Formula	Symmetry	System	expt.	Theory	Remark	Calculated energy band gap [eV]
monoclinic AlInAu₃	P2₁/m	(010) slab, film 4.3 angstroms in thickness	-	v2-sregTM	-	0.00
Zr₃Te	-	(110)-oriented film, about 10 Å thick, with sulfur in place of the outermost tellurium	-	DFT-HSE06	-	0.00
As2SO2	C2	-	-	TASK	-	3.28
orthorhombic Zn₂Ca₂Sr	Cmmm	(100) slab, film 4.4 angstroms in thickness	-	rev-vdW-DF2	-	0.00
monoclinic CuY₆Se₃S₂	C2/m	(010) slab, film 17.8 angstroms in thickness	-	DFT-HSE06	-	0.00
triclinic Cu₆Pt₅Pd₂NiCo₂	P1	-	-	DFT-HSE06	-	0.00
tetragonal Ni₂PtCo	I4/mmm	(100) slab, film 5.4 angstroms in thickness	-	optB88-vdW	-	0.00
Li2HgSiSe4	I-42m	(100) surface, 8.6 Å film	-	DFT-HSE06	-	1.36
tetragonal ZnRu₂O₆	P4₂/mnm	(101) slab, film 8.1 angstroms in thickness	-	HSE12s	doubtful	0.81
trigonal BiNa₃	P3̄c1	(0001) slab, film 14.4 angstroms in thickness	BiNa3 (P63/mmc): band gap = 0.36 eV (film, 1 layer, 5 K, scanning tunnelling spectroscopy)	DFT-PBEsol	-	0.00
monoclinic AlCsSe₂	C2/c	(001) slab, film 22.2 angstroms in thickness	-	MVS	-	3.77
orthorhombic ZrSr₂O₄	Pbam	(010) slab, film 10.2 angstroms in thickness	-	DFT-PBEsol	-	3.13